First-principles data

Crystal & Symmetry & experiment & Functional & Average volume per atom [Å³ per atom] \\
\hline
Rb3Cu8S6 & C2/m & volume 19.62 Å³/atom (diffraction) & PBE & 20 \\
InOCl & Pmmn, no. 59 & - & r2SCAN+rVV10 & 19 \\
BH$_{2}$ & I4$_{1}$, no. 80 & - & r2SCAN+rVV10 & 7 \\
Ni2In-type CaH$_{2}$ & P6$_{3}$/mmc, no. 194 & CaH2 (Pnma): volume 12.25 Å³/atom (150 K, diffraction) & r²SCAN & 11 \\
YThN2 & R-3m & - & PBE & 16 \\
KBiCo$_{2}$O$_{6}$ & P312, no. 149 & - & r²SCAN & 15 \\
wurtzite BeTe & P6$_{3}$mc, no. 186 & - & r²SCAN & 23 \\
MgRhSi & Pnma, no. 62 & - & r²SCAN & 15 \\
Cl$_5$HoK$_2$ & Pnma & - & r2SCAN+rVV10 & 26 \\
TaSbO$_{5}$ & Cc, no. 9 & - & r²SCAN & 12 \\
ScH3 & Fm-3m & - & r2SCAN+rVV10 & 7 \\
EuScS$_{2}$ & R$\bar{3}$m, no. 166 & - & r²SCAN & 21 \\
Y2O2(SeO3) & P-1 & - & r²SCAN & 15 \\
CuBS$_{2}$ & Pna2$_{1}$, no. 33 & - & r²SCAN & 14 \\
α-Ta$_{5}$Si$_{3}$ & I4/mcm, no. 140 & volume 15.76 Å³/atom (diffraction) & r2SCAN+rVV10 & 16 \\
ThSn(PO4)2 & P-1 & - & r²SCAN & 13 \\
Ca$_{2}$IrGaC$_{6}$ & Pmmm, no. 47 & - & r²SCAN & 14 \\
ScI$_{2}$ & P$\bar{3}$m1, no. 164 & - & r2SCAN+rVV10 & 33 \\
YCdF$_{5}$ & C2/c, no. 15 & - & r²SCAN & 12 \\
Si(BO$_{3}$)Cl & Cc, no. 9 & - & r2SCAN+rVV10 & 16 \\
Zr$_{3}$Ga$_{2}$ & P4/mbm, no. 127 & volume 19.94 Å³/atom (diffraction) & r²SCAN & 20 \\
KBaCa2Sb2F & I4mm & - & r²SCAN & 31 \\
NaZn$_{3}$AlS$_{5}$ & Pmn2$_{1}$, no. 31 & - & r2SCAN+rVV10 & 20 \\
KAlPH & P3m1, no. 156 & - & r2SCAN+rVV10 & 20 \\